{"formula": "PdPt3Y2Ge4", "sg": "C222, No. 21", "case": "Ag_Pt defect (4-fold site), 1 in 9", "xc": "DFT (r2SCAN)", "unit-cell edge length a [Å]": 6.036, "b-axis lattice constant [Å]": 6.027, "unit cell dimension c [Å]": 10.18, "average bond length at the dopant site (4 nearest neighbors) [Å]": 2.605, "lattice volume change on a per-atom basis [%]": 0.582}
{"formula": "In3GaTe2Se2", "case": "sheet", "xc": "DFT (r2SCAN)", "remark": "doubtful", "electron affinity χ [eV]": 4.38}
{"formula": "Al3ZnAg4La2", "sg": "C222, No. 21", "case": "neutral La_Al defect (5-fold site), 30-atom cell, from the pure elements", "xc": "hybrid DFT (HSE06)", "remark": "doubtful: it includes the strain energy of another functional's geometry", "formation energy [eV]": 1.83}
{"formula": "NbTa3C", "sg": "C2/m, No. 12", "xc": "DFT (PBEsol)", "remark": "without LO-TO splitting", "highest Γ-point phonon frequency [cm^-1]": 778}
{"formula": "Zn3LaN3", "sg": "P63/mmc, No. 194", "case": "Al_Zn defect (4-fold site), 1 in 18", "xc": "DD-r²SCANH", "calculated widest DOS gap near the Fermi level EF [eV]": 0.844, "maximum site-projected spin moment [Bohr magnetons]": 0.102}
{"formula": "PbHfO3", "sg": "C2/m", "case": "(110) surface, 11.2 Å film", "xc": "DFT (r2SCAN)", "surface energy σ [J/m²]": 0.61}
{"formula": "Bi2AgF8", "sg": "C2/m, No. 12", "xc": "GAM", "near-Fermi-level density of states (DOS, window half-width ≈ 0.4 eV) [states/eV per atom]": 0.367}
{"formula": "MoLuRa2O6", "sg": "Fm-3m, No. 225", "xc": "DFT (PBEsol)", "remark": "without LO-TO splitting", "highest Γ-point phonon frequency [cm^-1]": 748}
{"formula": "WSSe", "sg": "Pnma, No. 62", "xc": "SCAN", "calculated widest DOS gap near the Fermi level EF [eV]": 1.162, "calculated electronic gap between occupied and empty levels [eV]": 1.162, "lab value": "WSSe (P3m1): optical gap 1.89 eV (film, 1 layer, 4 K, reflectance contrast and photoluminescence)"}
{"formula": "Zn6IrCaBa", "sg": "P3m1, No. 156", "xc": "OFR2", "near-Fermi-level density of states (DOS, window half-width ≈ 0.4 eV) [states/eV per atom]": 0.456}
{"formula": "Al3Ni", "sg": "Pmmm, No. 47", "xc": "DFT (PBEsol)", "near-Fermi-level density of states (DOS, window half-width ≈ 0.4 eV) [states/eV per atom]": 0.379}
{"formula": "Pd7ScGe2", "case": "(100) surface slab, about 8 Å thick (on the ordered crystal's own axes), with Cu for the outermost Pd", "xc": "DFT (r2SCAN)", "remark": "doubtful: the cells may differ in a second way, such as a distortion that only some of them made, so their differences needn't come from the stated change", "workfunction [eV]": 4.45}
{"formula": "KCuCl2", "case": "(11-20) film, about 10 Å thick (on the ordered crystal's own axes)", "xc": "vdW-DF2", "electron affinity χ [eV]": 2.83}
{"formula": "MgTl2SiTeSe3", "sg": "Cm", "xc": "AM05", "volume [Å³/atom]": 28.2}
{"formula": "W2Fe3Al2", "sg": "R3m", "xc": "CAM-B3LYP", "remark": "doubtful", "calculated widest DOS gap near the Fermi level EF [eV]": 2.714, "calculated electronic gap between occupied and empty levels [eV]": 2.714}
{"formula": "thortveitite-type Lu2Si2O7", "case": "Se_Si defect, 1 in 6", "xc": "r²SCAN+D3(BJ)", "substitution energy E_sub [eV]": 8.10}
{"formula": "FeLa3C3(001) slab", "sg": "Cmcm, No. 63", "case": "10.9 Å film", "xc": "DFT (PBEsol)", "magnetization M [Bohr magnetons per atom]": 0.08}
{"formula": "Ti5VAlC3", "sg": "R3m", "case": "neutral Ti-on-V antisite, 40-atom cell, from the pure elements", "xc": "MACE-MPA-0 (machine-learned potential)", "formation energy [eV]": -1.06}
{"formula": "GaAu2Y3Mg3(10-10) slab", "sg": "P-62m, No. 189", "case": "6.6 Å film", "xc": "r²SCAN+SOC", "remark": "doubtful: it includes the strain energy of another functional's geometry", "surface energy σ [J/m²]": 1.34}
{"formula": "CoCaTeO5", "sg": "C2/c, No. 15", "xc": "PET-OMat-S (machine-learned potential)", "lowest optical-branch frequency at the BZ center (negative for an imaginary mode) [cm^-1]": 47.67}
{"formula": "AgMg2F5", "sg": "Cmcm, No. 63", "case": "neutral Vac_F defect (site 3 of 3), 48-atom cell", "xc": "r²SCAN+D4", "cell spin magnetic moment [Bohr magnetons]": 1, "maximum site-projected spin moment [Bohr magnetons]": 0.099}
{"formula": "W3MoSe6Te2", "sg": "Imm2", "case": "neutral Mo-on-Te antisite, 24-atom cell, from the pure elements", "xc": "hybrid DFT (HSE06)", "remark": "doubtful: it includes the strain energy of another functional's geometry", "formation energy [eV]": 4.30}
{"formula": "Al7N4P3", "sg": "Cm", "case": "Se substituting for P (site 3 of 3), 1 in 6", "xc": "hybrid DFT (HSE06)", "calculated widest DOS gap near the Fermi level EF [eV]": 0.798, "calculated electronic gap between occupied and empty levels [eV]": 0.000}
{"formula": "BaI4(010) slab", "sg": "P-1, No. 2", "case": "15.7 Å film", "xc": "HSE12", "remark": "doubtful: it includes the strain energy of another functional's geometry", "surface energy σ [J/m²]": 0.15}